vdW-DF2 gives Cs2SrZn2S4 (C2/m, no. 12) an electron band mass of 0.27 m0. rVV10 gives C5H10N2O5 (C2/c, no. 15) an electron band mass of 6.70 m0. HSE06+D3 predicts that C4Cl4S3 (P-1) (at 2 GPa) has an electron band mass of 1.17 m0. HSEsol predicts that YCr2AlO6 (R3, no. 146) (remark: doubtful) has an electron band mass of 1.57 m0. HSE06 predicts that Pb2Zn4SSe5 (P3m1) has an electron band mass of 1.14 m0. SOGGA11 gives Sr3V2O8 (C2, no. 5) (+1.6% biaxial strain in the (001) plane, other dimensions held) (remark: doubtful) an electron band mass of 2.59 m0. HSE06 gives Li2BeSiTe4 (P1) an electron band mass of 0.51 m0. r²SCAN+D4 gives C2H8AtN (C2/m, no. 12) an electron band mass of 0.69 m0. MVS predicts that BaAuF5 (P-1, no. 2) (remark: doubtful) has an electron band mass of 2.37 m0. PBEsol gives Cs2AuH5 (I4mm) (-3% biaxial strain in the (001) plane) an electron band mass of 0.68 m0. r²SCAN+rVV10 gives MgCu2F12 (P-4m2, no. 115) (remark: doubtful) an electron band mass of 0.75 m0. r2SCAN gives Mg2MoO5 (C2) (remark: doubtful) an electron band mass of 3.12 m0. MS0 gives Al7NSb6 (I-4m2, no. 119) an electron band mass of 0.33 m0. optPBE-vdW gives HgP2 (R3m, no. 160) an electron band mass of 0.28 m0. PBEsol predicts that Mg2Zn3S2Te3 (R3m, no. 160) has an electron band mass of 0.17 m0. v2-sregTM predicts that In4GaScAs6 (Pmm2, no. 25) has an electron band mass of 0.08 m0. Measurements on InGaP2 (alloy, F-43m) find an electron mass of 0.092 m_e (film, optically detected cyclotron resonance). GLLB-SC gives InGaP2 (P3m1, no. 156) (+1.5% biaxial strain in the (0001) plane) an electron band mass of 0.12 m0. rVV10 predicts that C17H13F3O5S (P-1, no. 2) (at 2 GPa) (remark: doubtful) has an electron band mass of 4.30 m0. HSEsol predicts that MgCd3Se3Te (Amm2, no. 38) has an electron band mass of 0.13 m0. LDA predicts that Ca3Nb2O8 (R-3m) has an electron band mass of 0.47 m0. rVV10 gives C8H6I4 (P-1) (remark: doubtful) an electron band mass of 5.06 m0. MVS predicts that Be2PN3 (Cmc21, no. 36) has an electron band mass of 0.54 m0. PBEsol gives Mg3Hg2SeTe4 (R3m, no. 160) (+2% biaxial strain in the (0001) plane) an electron band mass of 0.04 m0. rMS-RPBEl predicts that CTe2 (P42/mnm, no. 136) has an electron band mass of 0.64 m0.